Within rVV10, NiSi2 (Fm-3m) (+2.25% biaxial strain in the (110) plane) is found to have a cell volume per atom of 14.1 A^3/atom. Experiment gives unstrained NiSi2 (Fm-3m) a volume of 13.17 Å³/atom (diffraction).